First-principles data

NiPtF6 in P312 by DFT-PBEsol → volume 11 Å³/atom; vs observed: NiPtF6 (R-3): volume 12.00 Å³/atom (diffraction)
CaMgV2O7 in C2 by DFT-HSE06 → volume 13 Å³/atom; vs observed: CaMgV2O7 (P21/c): volume 12.36 Å³/atom (diffraction)
La3Cu2Ga2 in C2/m by DFT-PBEsol → volume 24 Å³/atom
SnMo2S5Te in P3m1 by vdW-DF2 → volume 23 Å³/atom
WCoNiCu in Pmmm by DFT-HSE06 → volume 12 Å³/atom
Ti2BiSb3 in Fmm2, -0.5% biaxial strain in the (001) plane by PET-OMAD-S (machine-learned potential) → volume 21 Å³/atom
TiIr in P4/mmm by DFT (LDA) → volume 14 Å³/atom; vs observed: volume 15.21 Å³/atom (diffraction)
HfZr5N6 in P-62m by HISS+SOC → volume 13 Å³/atom
BaBF5 in Pmn2_1 by DFT-PBEsol → volume 14 Å³/atom
W2Ru5 in R-3m by DFT-HSE06 → volume 14 Å³/atom
AuGeSb in F-43m by PET-OMat-S (machine-learned potential) → volume 24 Å³/atom
1T-HfSe2 in P-3m1, +3% uniaxial strain along [1-100] by r2SCAN+rVV10 → volume 26 Å³/atom
Nb11W in Immm, at 20 GPa by DFT-r2SCAN → volume 16 Å³/atom
SrCu6F8 in R-3, +0.75% biaxial strain in the (0001) plane by DFT-PBEsol → volume 12 Å³/atom
rhombohedral perovskite BiAlO3, +2.4% uniaxial strain along [11-20] by DFT-PBEsol → volume 11 Å³/atom
Fe3Sn in P6_3/mmc, +0.5% biaxial strain in the (10-10) plane by DFT-HSE06 (remark: doubtful: the cells may differ in a second way, such as a distortion that only some of them made, so their differences needn't come from the stated change) → volume 15 Å³/atom; vs observed: unstrained Fe3Sn (P63/mmc): volume 13.98 Å³/atom (diffraction)
Ba2Sr2Zn in I4/mmm, +1.5% uniaxial strain along [100] by DFT-r2SCAN → volume 49 Å³/atom
BiGa2FeO6 in R3 by DFT-HSE06 (remark: not the ground state) → volume 11 Å³/atom
Be2STe in Pmc2_1 by DFT-PBEsol → volume 18 Å³/atom
CBrAs in R3m, -0.5% biaxial strain in the (0001) plane by PET-OMat-S+D3(BJ) (machine-learned potential) → volume 28 Å³/atom
Re2Ir3Zn in P4/mmm by DFT-r2SCAN → volume 14 Å³/atom
Au2PbGa2 in P63/mmc by MACE-MPA-0 (machine-learned potential) → volume 23 Å³/atom
PdInF6 in P-1 by PET-MAD-S 1.6 (machine-learned potential) → volume 13 Å³/atom
Ge9Si in I-4 by DFT-HSE06 → volume 23 Å³/atom